Simulation summary

tetragonal CuAl3 [No. 123]; r2SCAN meta-GGA; ΔE_f -0.10 eV per atom
monoclinic ordered Sn0.125Si0.875 [No. 6]; DFT-LDA; lowest q = 0 optical phonon frequency ν_opt (minus sign if imaginary) 31.85 cm^-1
monoclinic In6AlAs5Sb2 [No. 8], uniaxial [010] strain of -1%; DFT (PBEsol); first-shell Sb bond distance (max.) 2.807 Å; average strain perpendicular to the loading direction 0.278 %
tetragonal ordered Sc0.25In0.25Al0.5N [No. 82], -3% (001) biaxial strain; DFT-LDA; mean atomic volume 11.9 Å³/atom
orthorhombic carborundum [No. 44]; DFT-LDA; mean atomic volume 12.3 Å³/atom [observed: SiC (51-layer polytype, R3m): volume = 10.34 Å³/atom (diffraction)]
rhombohedral CuAlTi2O6 [No. 146], uniaxial [1-100] strain of -2%; DFT (PBE); cell length c 13.69 Å; mass per unit volume 4.694 g/cm³; average nearest-neighbour interatomic distance 1.900 Å; shortest bond length from Al to its first coordination sphere 1.897 Å; first-shell Al bond distance (max.) 2.007 Å; average strain perpendicular to the loading direction 0.687 %
trigonal ordered GaTe0.25Se0.25S0.5 [No. 156]; PBE+D3(BJ); mass per unit volume 4.702 g/cm³; average nearest-neighbour interatomic distance 2.440 Å; a 3.768 Å; cell length c 15.79 Å; average distance from the Ga site to its 4 nearest neighbors 2.460 Å
monoclinic Ag5NiSn2 [No. 6], -0.5% (100) biaxial strain; DFT (PBEsol); density of states within about 0.2 eV of the Fermi energy 0.373 states/eV per atom; E_strain 0.356 meV/atom; average in-plane stress (tensile positive) -0.624 GPa
CdSSe4 [Pmn21]; HSE06@PBE; calculated minimum direct energy gap 1.450 eV
rhombohedral MgScAlO4 [No. 160], uniaxial [11-20] strain of +1.6%; DFT (PBE); E_strain 1.724 meV/atom; applied uniaxial stress (σ > 0 for tension) 2.746 GPa
hexagonal MoGe2C3 [No. 186]; PET-OMat-S (machine-learned potential); incompressibility 174 GPa
orthorhombic cadmium(II) sulfate [No. 63]; r2SCAN meta-GGA; mass per unit volume 4.729 g/cm³; average nearest-neighbour interatomic distance 1.607 Å; a 6.788 Å; b-axis lattice constant 6.315 Å; cell length c 6.831 Å; average distance from the Cd site to its 8 nearest neighbors 2.436 Å [observed: CdSO4 (Pmn21): density = 4.691 g/cm³ (293 K)]
rhombohedral PbSiAs2 [No. 160], -0.75% (0001) biaxial strain; PBE+D3(BJ); lowest q = 0 optical phonon frequency ν_opt (minus sign if imaginary) 40.29 cm^-1
monoclinic YSc4InN6 [No. 8]; DFT-LDA (remark: doubtful: it includes the strain energy of another functional's geometry); ΔE_f -1.82 eV per atom
triclinic Te4Se5 [No. 1], P1 site ordering, fraction of unlike pairs = 44%; DFT (PBEsol); energy relative to the P1 ordering with 89% unlike pairs 22.37 meV/atom
orthorhombic MgZnHgTe3 [No. 44], +1% (001) biaxial strain; PBE0@PBE; calculated band gap 2.09 eV